Calculated properties

Formula, Space group, System, Theory, Mean atomic volume [Å^3/atom], measured
Al1 As1 Ga2 P2, P-3m1, 6 GPa, DFT-LDA, 16, -
Ge1 Ir2 Pb1, P-6m2, -, SevenNet-0 (machine-learned potential), 19, -
O4 Rb1 Se1, P-1, -, HSE06 hybrid DFT, 20, -
Cd1 Pb6 Se7, I4/mmm, ε_biax = -1% in the (110) plane, GFN1-xTB (tight binding), 26, -
HfAgZn2, Fm-3m, -, DFT (PBEsol), 16, -
Ba3HfZr2O9, P-3m1, -, r2SCAN meta-GGA, 15, -
Ag2 Al2 S1 Se2 Te1, C2, -, r2SCAN meta-GGA, 25, -
Sn2CSi5, Cmm2, -, r2SCAN meta-GGA, 20, -
Si1 Zn2, Fm-3m, -, DFT-LDA, 16, -
C1 Ga1 Ta1 Ti1, P-3m1, -, r2SCAN meta-GGA, 14, -
Fe1 Hf2 Li1 O6, R3, -, HSE06 hybrid DFT, 11, -
As2 Ga1 Y1, P-4m2, -, DFT (PBEsol), 28, -
zinc-blende CdO, -, -, r2SCAN meta-GGA, 17, CdO (Fm-3m): volume = 12.94 Å³/atom (diffraction)
Ag1 Rh1 S2, P-3m1, -, SG4, 16, -
Fe2 Nb2 Pd1 Ti1, I4mm, -, HSE06 hybrid DFT, 14, -
Na1 Nb1 O3, P4mm, -, vdW-DF-cx, 12, Na1 Nb1 O3 (Pbcm): volume = 11.88 Å³/atom (diffraction)